Computed values

Q: What does DFT-PBE give for Au3SSe3V (R3m, no. 160)?
A: The mean atomic volume is 27.3 Å^3/atom.

Task: estimate the DFT-r2SCAN result for MoO6S (P4212, no. 90).
Answer: enthalpy of formation -1.11 eV atom⁻¹

Q: What does DFT-PBE give for B1 HgTe?
A: The near-Fermi-level density of states (DOS, window half-width ≈ 0.4 eV) is 0.472 states/eV per atom.

Task: estimate the DFT-r2SCAN result for Ba3Se9Ti2Zr (P4mm, no. 99) (-2.4% biaxial strain in the (100) plane).
Answer: near-Fermi-level density of states (DOS, window half-width ≈ 0.4 eV) 0.188 states/eV per atom

Q: What does PBE+U give for V2Al4O9 (Pbam)?
A: The net magnetization is 0.00 μB/atom.

Q: What does PBE0 give for Pb3S2Se3Sn2 (R3m, no. 160) (remark: doubtful: the step to a band edge, which was taken from another method's bands, may not hold here)?
A: The calculated band gap is 0.58 eV.

Task: estimate the PW91 result for CdZnO2 (P3m1) (-2.25% biaxial strain in the (0001) plane) (remark: doubtful: so small a gap may close between the k-points).
Answer: calculated band gap 0.02 eV

Task: estimate the DFT-PBEsol result for Pb4Sn2Ta2O13 (Imm2).
Answer: average electron effective mass 0.33 mₑ

Q: What does DFT-PBEsol give for BGaP2 (R3m, no. 160) (+1% uniaxial strain along [0001])?
A: The mean lateral strain ε_lat is -0.181 %.

Q: What does MACE-MPA-0 (machine-learned potential) give for Mn2Se4Zn (Fd-3m, no. 227)?
A: The enthalpy of formation is -0.53 eV atom⁻¹.

Q: What does PET-OMat-S (machine-learned potential) give for δ-NNb (remark: without LO-TO splitting)?
A: The highest optical phonon frequency at Γ is 329 cm⁻¹.

Q: What does GW (G0W0@PBEsol) give for AlGaO3 (R3c, no. 161)?
A: The calculated smallest direct gap is 6.260 eV.
Experiment gives AlGaO3 (alloy, R-3c) a band gap of 6.45 eV (film, XPS energy-loss onset).